{"formula": "La₂Pt₃AgSi₄", "sg": "P4̄m2", "case": "neutral antisite Si on the Pt sublattice (5-fold site), simulation box of 40 atoms", "xc": "MS1", "density of states within about 0.4 eV of the Fermi level [states/eV per atom]": 0.384}
{"formula": "Ta2WGe3Si3", "sg": "C2", "xc": "HSE06", "density of states within about 0.4 eV of the Fermi level [states/eV per atom]": 0.215}
{"formula": "Ba₂Pd₄AuGe₃", "sg": "P4̄m2", "case": "neutral antisite Pd on the Ge sublattice (4-fold site), simulation box of 30 atoms", "xc": "r2SCAN", "density of states within about 0.4 eV of the Fermi level [states/eV per atom]": 0.471}
{"formula": "Ir₃Pd₅", "sg": "Cmmm", "xc": "r2SCAN", "density of states within about 0.4 eV of the Fermi level [states/eV per atom]": 1.276}
{"formula": "Ru", "case": "substitutional Au dopant, 1-in-36 replacement", "xc": "HSE06", "density of states within about 0.4 eV of the Fermi level [states/eV per atom]": 0.599}
{"formula": "TaWSi", "sg": "Pnma", "case": "Ta-site Mo, 1-in-8 replacement", "xc": "r²SCAN+SOC", "density of states within about 0.4 eV of the Fermi level [states/eV per atom]": 0.559}
{"formula": "Ge₄Si₁₁C", "sg": "Pm", "case": "neutral Si vacancy (site 8 of 11), simulation box of 32 atoms", "xc": "MN15-L", "density of states within about 0.4 eV of the Fermi level [states/eV per atom]": 0.125}
{"formula": "CuAuO₂", "sg": "I4₁22", "case": "Au-site Sn, 1-in-8 replacement", "xc": "LDA", "density of states within about 0.4 eV of the Fermi level [states/eV per atom]": 0.467}
{"formula": "Zr₁₀FeSb₅", "sg": "C2", "case": "neutral Sb vacancy (next to 2 Fe and 8 Zr), simulation box of 32 atoms", "xc": "r2SCAN", "density of states within about 0.4 eV of the Fermi level [states/eV per atom]": 0.864, "spin polarisation near the Fermi level [%]": 1.97, "largest spin moment on one atom [μB]": 2.709}
{"formula": "D022 TaAl₃", "sg": "I4/mmm", "case": "Ta-site W, 1-in-9 replacement", "xc": "PBEsol", "density of states within about 0.4 eV of the Fermi level [states/eV per atom]": 0.215}
{"formula": "La₂Pd₄GeAs₃", "sg": "C222", "xc": "HSE12s", "density of states within about 0.4 eV of the Fermi level [states/eV per atom]": 0.337}
{"formula": "Y₄InSnC₂", "sg": "P6̄m2", "xc": "vdW-DF2", "density of states within about 0.4 eV of the Fermi level [states/eV per atom]": 0.556}
{"formula": "SrCaF2", "sg": "R-3m", "xc": "OFR2", "remark": "doubtful: the average over energy may be far from the value at the Fermi level itself, and can even change the other way", "density of states within about 0.4 eV of the Fermi level [states/eV per atom]": 0.311}
{"formula": "La₉InAl₂", "sg": "P4/mmm", "xc": "AM05", "density of states within about 0.4 eV of the Fermi level [states/eV per atom]": 1.179}
{"formula": "NiAs-type MoN", "sg": "P63/mmc", "xc": "HSE06", "density of states within about 0.4 eV of the Fermi level [states/eV per atom]": 0.374}
{"formula": "Pd6Au2Ag", "sg": "C2/m", "xc": "N12", "density of states within about 0.4 eV of the Fermi level [states/eV per atom]": 1.269}
{"formula": "Sr₄Pd₄Au₄As₄Bi₃Sb", "sg": "I4mm", "xc": "HSEsol", "density of states within about 0.4 eV of the Fermi level [states/eV per atom]": 0.335, "energy of mixing from SrPdAuAsSb and SrPdAuAsBi in the P4/nmm structure [meV/atom]": -2.944}
{"formula": "LuIr₃B₂", "sg": "P6/mmm", "case": "neutral Lu vacancy, simulation box of 36 atoms", "xc": "MS-PBEl", "density of states within about 0.4 eV of the Fermi level [states/eV per atom]": 0.351}
{"formula": "HfTi4C5", "sg": "I4/m", "case": "neutral Ti vacancy, 40-atom cell", "xc": "optB88-vdW", "density of states within about 0.4 eV of the Fermi level [states/eV per atom]": 0.241}
{"formula": "L12 Fe₃Ge", "xc": "WC", "density of states within about 0.4 eV of the Fermi level [states/eV per atom]": 0.949, "spin polarisation near the Fermi level [%]": -46.82, "largest spin moment on one atom [μB]": 2.218, "measured": "ordered moment 2.2 μB (for Fe, by magnetisation measurements)"}
{"formula": "Pt₂Cu₂Al", "sg": "R3̄m", "case": "Pt-site Au, 1-in-14 replacement", "xc": "N12", "density of states within about 0.4 eV of the Fermi level [states/eV per atom]": 0.546}
{"formula": "Y3Ru3Ga8", "sg": "C2/m", "case": "neutral Y vacancy (12-fold site), 28-atom cell", "xc": "HSEsol", "density of states within about 0.4 eV of the Fermi level [states/eV per atom]": 0.429}
{"formula": "YPt2Al", "sg": "R-3m", "case": "neutral Al-on-Pt antisite, 32-atom cell", "xc": "TASK", "density of states within about 0.4 eV of the Fermi level [states/eV per atom]": 0.413}
{"formula": "rock-salt TiC", "sg": "Fm3̄m", "case": "Ti-site Ag, 1-in-16 replacement", "xc": "r²SCAN+D3(BJ)", "density of states within about 0.4 eV of the Fermi level [states/eV per atom]": 0.181}